Simulation summary

ordered Cd0.2Mg0.8S0.4Se0.6 (#160) was studied in HSE06, where its calculated band gap equals 3.15 eV. Sr2Sb2O7 (#74) was studied in GW (G0W0 from r²SCAN), where its calculated band gap equals 3.85 eV. In the lab, it shows an optical gap of 4.3 eV (from a Tauc plot, at an unstated temperature, by diffuse reflectance, on a powder). Within DD-r²SCANH, SrN3Br (#11) is found to have a calculated band gap of 6.62 eV. Within mBEEF, Cd2Fe3Si (#166) (+0.8% (0001) biaxial strain) is found to have a calculated band gap of 0.00 eV. InGaSe2 (Cm) was studied in AK13, where its calculated band gap equals 1.38 eV. CsAsO3 (#59) was studied in HSE06, where its calculated band gap equals 4.70 eV. Within PBEsol, Ba2SrPbSe4 (#10) (under biaxial strain of +2.25% in the (001) plane, other dimensions fixed) is found to have a calculated band gap of 2.13 eV. K2NiF4-type Ba2ZrO4 (at a pressure of 12 GPa) was studied in r²SCAN, where its calculated band gap equals 3.65 eV. SrAuBi (I41md) was studied in r²SCAN, where its calculated band gap equals 0.00 eV. Within HISS, ordered TcAs1.5P2.5 (#1) (at the lattice parameters of Mn2As3P5) is found to have a calculated band gap of 1.25 eV. Within HSE06, Nb5In3 (#65) is found to have a calculated band gap of 0.00 eV. Within HSE06, HfZr5N6 (#123) is found to have a calculated band gap of 0.00 eV.